Calculated properties

- BaF₆Zn₂ [#164]: GLLB-SC electron effective mass 0.85 m_e
- cubic perovskite strontium cobaltite, (001) plane strained biaxially by -2%: DFT (PBE) magnetic moment 0.51 μB/atom [observed: unstrained SrCoO3 (cubic perovskite, Pm-3m): saturation moment per atom = 0.5 μB]
- Ba₂MnO₆Se [#166]: r2SCAN meta-GGA largest spin moment on one atom 4.350 μB
- GeTi3O8 [C2]: MACE-MPA-0 (machine-learned potential) volume 21.3 Å³/atom